Hg1 Se1 Te4 Zn4 (#8) / PET-OMat-S (machine-learned potential) / average volume per atom 29.7 Å³ per atom
F3 H1 Mg1 Rb2 (#71) / HSE06 / calculated lowest direct bandgap 6.622 eV
Cl6 Hg1 Pt1 (#12), atomically thin sheet, thickness of 2 layers / HSE06+D3 / conduction band minimum below the vacuum level 5.13 eV
Ag2 Ga1 Se4 Sn1 (#82), neutral Ag monovacancy (site 2 of 2), calculated in a cell of 40 atoms / HSE06 / electronic DOS in a window of about ±0.4 eV centered on the Fermi energy 0.154 states/eV per atom
Fe1 Mn1 Si2 (#4), neutral H interstitial defect, calculated in a cell of 32 atoms / r2SCAN / electronic DOS in a window of about ±0.4 eV centered on the Fermi energy 0.506 states/eV per atom / spin polarisation of the electronic states near the Fermi level -54.93 % / total magnetic moment per cell 24 μB / maximum spin magnetic moment on a single atom 2.079 μB
Ac1 Na1 Pb2 S4 (#139) / BEEF-vdW / m_e* 0.19 m0
Al3 Ga5 N5 P3 (#156) / HSE06 / electronic DOS in a window of about ±0.4 eV centered on the Fermi energy 0.033 states/eV per atom
Sn5Si3Ge2 (Cm) / HSEsol / calculated band gap 0.00 eV
Al3 As6 Ga5 P2 (#6), neutral P-on-Al antisite (site 3 of 3), calculated in a cell of 32 atoms / optPBE-vdW / calculated E_gap (HOMO-LUMO) 0.000 eV
Mg2 Mo1 Pd9 (#123), neutral Mo monovacancy, calculated in a cell of 48 atoms / HSE06 / electronic DOS in a window of about ±0.4 eV centered on the Fermi energy 0.610 states/eV per atom
β-Al2TiO5 (Cmcm), B substituting for Al, 1 in 12 / BEEF-vdW / calculated largest E_g near the Fermi energy 3.049 eV / calculated E_gap (HOMO-LUMO) 3.049 eV
Ag2 Al2 Cu3 (#156) / PET-OMat-S (machine-learned potential) / ΔH_f -0.01 eV/atom
ScHfP2 (I41/amd), (110) surface, 9.2 Å film / PBEsol / γ_surf 1.77 J m⁻²
Al7As4Sb3 (Cm), neutral Sb-on-As antisite (site 1 of 4), 28-atom cell / PBEsol / calculated largest E_g near the Fermi energy 0.752 eV / calculated E_gap (HOMO-LUMO) 0.752 eV [experiment: Al7As4Sb3 (alloy, F-43m): band gap = 1.64 eV (film, photocurrent spectrum)]
Cu2 Mg1 Se3 Si1 Te1 (#8) / PET-OMat-S (machine-learned potential) / lowest ω_opt(Γ) (< 0 if imaginary) 49.05 cm^-1
La2GaN3 (C2/c), (001) surface, 17.8 Å film / r2SCAN / IP 4.01 eV
Co2 Hf3 Rh1 (#65) / r2SCAN / average volume per atom 15.9 Å³ per atom
GaAl5 (P-3m1), neutral Ga-on-Al antisite (site 1 of 3), 24-atom cell, Ga-rich / optB86b-vdW (remark: doubtful: it includes the strain energy of another functional's geometry) / formation enthalpy 0.17 eV
Ga4N3P (R3m), (11-20) surface, 8.3 Å film / BEEF-vdW / IP 5.14 eV
NdCo2B2 (I4/mmm), (100) surface, 3.5 Å film / PBEsol+SOC / calculated band gap 0.00 eV
S5 Se5 Sn4 Ti1, neutral Se monovacancy (site 4 of 5) in a sheet, calculated in a cell of 30 atoms / HISS / calculated largest E_g near the Fermi energy 1.251 eV / calculated E_gap (HOMO-LUMO) 1.251 eV
(10-10)-oriented Ba2 F6 Ni1 surface (#164), film thickness 9.9 Å / PBEsol / conduction band minimum below the vacuum level 2.15 eV
N4 Nb2 V1 Zr1 (#25), Ti dopant on a Nb site (site 1 of 2), sublattice concentration 1/8 / r2SCAN / a-axis lattice constant 2.975 Å / lattice parameter b 5.449 Å / cell length c 5.155 Å / average of the 6 shortest interatomic distances from the doping site 2.215 Å / lattice volume change on a per-atom basis -0.625 %
La1 Mn1 P2 Ru1 (#119), neutral interstitial P, 25-atom supercell, referenced to the pure elements / r2SCAN / formation enthalpy 1.81 eV